First-principles data

formula  symmetry  case  experiment  method  result
calcite-type GaBO3  R-3c  start: r²SCAN  -  GW (G0W0@r2SCAN)  theoretical band gap 7.26 eV
ThCoGa4  Cmcm  -  -  DFT (r2SCAN)  shear modulus 56.4 GPa; modulus of elasticity 144 GPa
alpha-ZrSi  -  -  formation enthalpy = -37 kcal/mol (FeB type, 298 K)  DFT (r2SCAN)  formation energy per atom -0.98 eV atom⁻¹
Mn2Fe3W(PO4)6  R3  -  -  r2SCAN+U  magnetic moment per atom 0.11 μ_B/atom
Tl2SnSe5  I4/mcm  -  -  G0W0@HSE06 with spin-orbit coupling  E_inv (G0W0, negative for inverted bands) 1.17 eV; energy margin of the class assignment at the G0W0 level 1.17 eV
PrPdSn  Pnma  -  volume = 23.26 Å³/atom (diffraction)  DFT (r2SCAN)  average volume per atom 23.9 Å^3/atom
double perovskite Sr2CrNbO6  -  -  -  r2SCAN+U  average volume per atom 12.3 Å^3/atom
RuIr3O8  Immm  -  -  DFT (r2SCAN)  density ρ 10.55 g/cc; E_hull (compound itself excluded from the hull) -1 meV/atom; E_coh 5.22 eV atom⁻¹; density of states at the Fermi level 0.42 per eV per atom